Calculated properties

CsKCa₂As₂ (No. 47) / LDA (remark: without LO-TO splitting) / top zone-centre optical mode 215 cm-1
Al3P2As (P3m1), -0.75% uniaxial strain along [0001] / LDA (remark: without LO-TO splitting) / top zone-centre optical mode 446 cm-1
Al₂AsSb (No. 115), +3% biaxial strain in the (001) plane / LAK (remark: without LO-TO splitting) / top zone-centre optical mode 344 cm-1
BaSrZr2O6 (Amm2) / rigid-ion Morse (force field) (remark: doubtful; without LO-TO splitting) / top zone-centre optical mode 871 cm-1
In3GaN3As (P3m1), -1% biaxial strain in the (11-20) plane / GFN1-xTB (tight binding) (remark: without LO-TO splitting) / top zone-centre optical mode 456 cm-1
BaPtSi3 (I4mm), -0.5% uniaxial strain along [001] / PBEsol (remark: without LO-TO splitting) / top zone-centre optical mode 355 cm-1
hexagonal close-packed iridium, at 10 GPa / GFN1-xTB (tight binding) (remark: without LO-TO splitting) / top zone-centre optical mode 125 cm-1
Ga₄As₃P (No. 215) / PBE (remark: without LO-TO splitting) / top zone-centre optical mode 322 cm-1
hexagonal diamond (carbon), +1% biaxial strain in the (0001) plane / PBE (remark: without LO-TO splitting) / top zone-centre optical mode 1263 cm-1; vs lab value: unstrained C (diamond, Fd-3m): highest zone-centre phonon 1332.3 cm⁻¹ (triply degenerate, only first-order mode, Raman)
SiGe (No. 187), +1.6% biaxial strain in the (10-10) plane / PBE (remark: without LO-TO splitting) / top zone-centre optical mode 461 cm-1; vs lab value: Si0.5Ge0.5 (diamond-type random alloy, Fd-3m): highest zone-centre phonon 490 cm⁻¹ (film, 300 K, Raman scattering)
wurtzite indium phosphide / PBE (remark: without LO-TO splitting) / top zone-centre optical mode 314 cm-1; vs lab value: InP (zincblende, F-43m): highest zone-centre phonon 308.2 cm⁻¹ (4.2 K, quoted from earlier work)
Ni₂HfSnO₆ (No. 146) / PET-OMat-S (machine-learned potential) (remark: without LO-TO splitting) / top zone-centre optical mode 646 cm-1
KCaCO₃F (No. 187), -1.2% biaxial strain in the (0001) plane / PBEsol (remark: without LO-TO splitting) / top zone-centre optical mode 1473 cm-1
delafossite copper indium oxide, +1.6% biaxial strain in the (11-20) plane, other dimensions held / SevenNet-l3i5 (machine-learned potential) (remark: without LO-TO splitting) / top zone-centre optical mode 579 cm-1; vs lab value: unstrained CuInO2 (3-layer polytype, R-3m): highest zone-centre phonon 678 cm⁻¹ (powder, Raman)
Sb₂STe₂ (No. 160), -0.5% biaxial strain in the (0001) plane / LDA (remark: without LO-TO splitting) / top zone-centre optical mode 210 cm-1
MgCdSeTe (Pmm2) / PBEsol (remark: without LO-TO splitting) / top zone-centre optical mode 263 cm-1
A-lanthanum oxide, +3% biaxial strain in the (0001) plane / PBEsol (remark: without LO-TO splitting) / top zone-centre optical mode 431 cm-1; vs lab value: unstrained La2O3 (P-3m1): highest zone-centre phonon 408 cm⁻¹ (single crystal, Raman spectroscopy)
HfNbCN (No. 156) / PET-OMAD-S (machine-learned potential) (remark: without LO-TO splitting) / top zone-centre optical mode 657 cm-1
Ga₂TeSe (No. 187), at 1 GPa / PBE+D3(BJ) (remark: without LO-TO splitting) / top zone-centre optical mode 298 cm-1
Al₅PAs₄ (No. 160), +1% biaxial strain in the (0001) plane, other dimensions held / PBEsol (remark: without LO-TO splitting) / top zone-centre optical mode 427 cm-1
perovskite potassium magnesium fluoride / PBEsol (remark: without LO-TO splitting) / top zone-centre optical mode 462 cm-1; vs lab value: highest zone-centre phonon 456.7 cm⁻¹ (single crystal, infrared reflectivity at room temperature)
TiAgAl₂ (No. 160) / PET-OMat-S (machine-learned potential) (remark: without LO-TO splitting) / top zone-centre optical mode 317 cm-1
GeSi₃ (No. 115) / GFN1-xTB (tight binding) (remark: without LO-TO splitting) / top zone-centre optical mode 436 cm-1; vs lab value: Si0.75Ge0.25 (diamond-type random alloy, Fd-3m): highest zone-centre phonon 502 cm⁻¹ (film, 300 K, Raman scattering)
NbSiC₂ (No. 186) / PBEsol (remark: without LO-TO splitting) / top zone-centre optical mode 705 cm-1